First-principles data

At the r2SCAN+SOC level, rhombohedral GaHf2C (R3m, #160) (at 2 gigapascals) (remark: doubtful: the average over energy may be far from the value at the Fermi level itself, and can even change the other way) shows a density of states within about 0.2 eV of the Fermi level of 0.244 states/eV per atom.

According to r²SCAN, orthorhombic Cu3AlPt2TaTi (Pmm2, #25) (ε_biax = -3% in the (001) plane, all other strains zero) has a computed band gap of 0.00 eV.

According to r²SCAN, trigonal Al4Ga2As3N3 (P3m1, #156) has a formation energy of -0.58 eV per atom.

At the SCAN+rVV10 level, TaRh5 (Cmmm) shows a volume of 14.0 Å³ per atom.

According to LAK, tetragonal CaGe4O4 (I4_1/amd, #141) (remark: doubtful: it includes the strain energy of another functional's geometry) has a formation energy of -0.81 eV per atom.

According to SCAN+rVV10, hexagonal Co12Mo2WAl (P-6m2, #187) (remark: doubtful: it includes the strain energy of another functional's geometry) has a formation energy of 0.06 eV per atom.

According to GGA-PBEsol, tetragonal BiNiRhSrSb (P4/nmm, #129) has a volume of 21.7 Å³ per atom.

At the RPA@r2SCAN level, trigonal AlIn2PAs2 (P-3m1, #164) shows a formation energy of -0.15 eV per atom.

At the MVS level, LiNbIrGa (F-43m) shows a hole mass (harmonic mean over directions) of 0.251 m_e.

According to WC, trigonal SnMgBr6 (P312, #149) has a computed smallest direct gap of 0.531 eV.

According to GGA-PBEsol, orthorhombic cadmium fluoride (Pnma, #62) (remark: doubtful) has a hole mass (harmonic mean over directions) of 5.213 m_e.

At the MACE-MPA-0 (machine-learned potential) level, hexagonal Ni7Hf (P-6m2, #187) shows a bulk modulus of 181 GPa.

According to HSE06+D3(BJ), orthorhombic molybdenum hexafluoride has a computed band gap of 5.79 eV.

At the rVV10 level, Fe2Te (Cmcm) (on the lattice of Ni2Te) (remark: doubtful) shows a magnetic moment of 0.02 μB per atom.

According to PET-OMat-S (machine-learned potential), L10 PtCo (ε_biax = -2.25% in the (001) plane, all other strains zero) has an energy relative to the unstrained cell of 13.45 meV/atom and a mean in-plane stress, positive in tension of -6.288 GPa.

According to HSE, CuNb2O6 (C2/m) (remark: not the ground state) has a magnetic moment of 0.11 μB per atom.

At the GGA-PBEsol level, rhombohedral Cr2MnGeS6 (R3, #146) (R3-ordered, unlike-pair fraction 25%) shows a volume of 16.1 Å³ per atom.

According to HSE, rhombohedral SnNiCu2 (R3m, #160) (at 5 gigapascals) has a volume of 13.3 Å³ per atom. Measurements on SnNiCu2 (Fm-3m) at ambient pressure find a volume of 13.26 Å³/atom (diffraction).

At the GGA-PBEsol level, orthorhombic HgYCsSe3 (Cmcm, #63) (+1.5% axial strain along [010] at fixed cross-section) shows a computed smallest direct gap of 1.337 eV. Measurements on unstrained HgYCsSe3 (Cmcm) find a band gap of 2.54 eV (single crystal, (001) face, single-crystal optical absorption).

At the HSE level, orthorhombic GaBaBO4 (Pnma, #62) (at the lattice parameters of PbGaBO4) shows a computed smallest direct gap of 5.232 eV.

According to rigid-ion Morse (force field), orthorhombic scandia (Pbcn, #60) has an energy relative to the Pbca structure of 22.71 meV/atom.

According to GGA-PBEsol, pyrochlore indium germanate has a volume of 10.6 Å³ per atom. In the lab, In2Ge2O7 (C2/m) shows a volume of 12.54 Å³/atom (diffraction).

At the SevenNet-l3i5 (machine-learned potential) level, a nanosheet of MgC12 shows a formation energy of -0.02 eV per atom.

At the r2SCAN+SOC level, BaRh3Sn2 (P6/mmm) (-2% biaxial strain in the (11-20) plane) shows a computed band gap of 0.00 eV.

At the PBE0 level, tetragonal ordered Si0.5Ge0.5 (I-4, #82) shows a computed smallest direct gap of 2.499 eV.

At the r²SCAN level, orthorhombic Cu2Ni2Co (Imm2, #44) shows a density of states within about 0.2 eV of the Fermi level of 0.681 states/eV per atom, a spin polarisation near the Fermi level of -52.75 % and a largest spin moment on one atom of 1.958 μB.

According to GGA-PBEsol, orthorhombic Fe2AgSbTe4 (Aem2, #39) ((001)-plane biaxial strain: -1.2%) has a longest distance from Fe to its first shell of neighbours of 2.533 Å and a strain normal to the (001) plane of 1.778 %.

According to HSE, pyrochlore-type lanthanum zirconate has a lattice constant a of 10.78 Å, a density of 6.064 g/cm³, a mean distance to the nearest neighbour of 2.163 Å, a shortest distance from La to its first shell of neighbours of 2.335 Å and a longest distance from La to its first shell of neighbours of 2.634 Å. When it is measured, a = 10.802 Å (cubic pyrochlore, 300 K, powder XRD) and the density is 6.0941 g/cm³ (pyrochlore, ceramic, theoretical density from XRD cell, X-ray lattice parameter).

According to GGA-PBEsol, La3Cu2 (I4/mmm) (remark: without LO-TO splitting) has a highest zone-center phonon of 114 cm⁻¹.

At the LAK level, tetragonal GaIr2Fe4Si (P-4m2, #115) shows a computed band gap of 0.00 eV.

According to EV93, wurtzite cadmium selenide has a hole mass (harmonic mean over directions) of 0.342 m_e. Experimentally, it has a hole mass of 0.6 m_e.

According to r²SCAN, Nb3W4Mo (I4/mmm) has a volume of 16.5 Å³ per atom.